Calculated properties

AlYO3 (space group R32) by MACE-MPA-0 (machine-learned potential) -> incompressibility 173 GPa; vs lab value: AlYO3 (Pnma): bulk modulus = 204 GPa (room-temperature measured value quoted from Poirier)
PdPt3Ti4Si8 (space group Pm) by PET-OMat-S (machine-learned potential) -> incompressibility 130 GPa
L12 InPt3 (space group Pm-3m) by r²SCAN+rVV10 -> incompressibility 229 GPa
C15 ZrV2 (space group Fd-3m) by PBEsol -> incompressibility 151 GPa; vs lab value: bulk modulus = 135.1 GPa (resonant ultrasound spectroscopy)
TaSiC2 (space group P63mc) by PET-OMat-S (machine-learned potential) -> incompressibility 192 GPa
B3AlP3As (space group P3m1) by PET-MAD-S 1.6 (machine-learned potential) -> incompressibility 119 GPa
Te-I by PBE+D4 -> incompressibility 38 GPa; vs lab value: bulk modulus = 23.02 GPa (hexagonal)
PtRbCsCl3Br3 (space group R3m) by r2SCAN -> incompressibility 13 GPa
MoNb2 (space group P-3m1) by PET-OMAD-S (machine-learned potential) -> incompressibility 179 GPa
Pd3LaSe4 (space group Pm-3n) by PBE -> incompressibility 85 GPa
Sc2InN3 (space group Immm), on the lattice of YSc2N3 by PET-MAD-S 1.6+D3(BJ) (machine-learned potential) -> incompressibility 161 GPa
ordered AlTe0.5Se0.5 (space group R3m) by MACE-MPA-0+D3(BJ) (machine-learned potential) -> incompressibility 30 GPa
CuAu-ordered In0.5Ga0.5Sb by r2SCAN -> incompressibility 44 GPa
AlSr4SbO8 (space group C2/m) by PBE -> incompressibility 112 GPa
SnPdMgLi (space group F-43m) by MACE-MPA-0 (machine-learned potential) -> incompressibility 72 GPa
Ti2Si (space group R-3m) by PBE -> incompressibility 101 GPa
GeZnSn2O6 (space group R3) by SevenNet-0 (machine-learned potential) (remark: doubtful: it relaxed to a cell whose proportions differ from the given one's by over 8%) -> incompressibility 32 GPa
Co9WTa2 (space group P-3m1) by SevenNet-l3i5 (machine-learned potential) -> incompressibility 270 GPa
NbSiC2 (space group P3m1) by PBE -> incompressibility 196 GPa
KScZr2O6 (space group Amm2) by MACE-MPA-0 (machine-learned potential) -> incompressibility 121 GPa
rock-salt GaN (space group Fm-3m) by r2SCAN -> incompressibility 239 GPa; vs lab value: bulk modulus = 208 GPa (NaCl type, bulk material, high-pressure phase, high-pressure X-ray diffraction)
GaYN2 (space group R-3m) by AM05 (remark: doubtful: the cell is unstable against strain in DFT) -> incompressibility 181 GPa
HfVMo2 (space group P2/m) by r2SCAN -> incompressibility 192 GPa
Ga2ZnS2Se2 (space group C2) by SevenNet-l3i5 (machine-learned potential) -> incompressibility 40 GPa
ordered RuGe0.25Si0.75 (space group R3) by PBEsol -> incompressibility 222 GPa
CuAu-ordered CuInS2 (space group P-4m2), at 2 GPa by PET-MAD-S 1.6 (machine-learned potential) -> incompressibility 81 GPa; vs lab value: CuInS2 (I-42d) at ambient pressure: bulk modulus = 75 GPa
NiPtFeMn (space group P4mm) by MACE-MPA-0 (machine-learned potential) -> incompressibility 178 GPa
W3Hf3CN5 (space group P3m1) by PET-OMat-S (machine-learned potential) -> incompressibility 293 GPa
PtCoRuSi6 (space group P3m1) by PET-OMat-S (machine-learned potential) -> incompressibility 157 GPa
Al2Ga2PSb3 (space group Pm) by PBEsol -> incompressibility 57 GPa
WS2 (space group Pa-3) by LDA -> incompressibility 175 GPa; vs lab value: WS2 (P63/mmc): bulk modulus = 61 GPa
Sn3Mg4SiAs8 (space group P3m1) by PET-OMat-S (machine-learned potential) -> incompressibility 43 GPa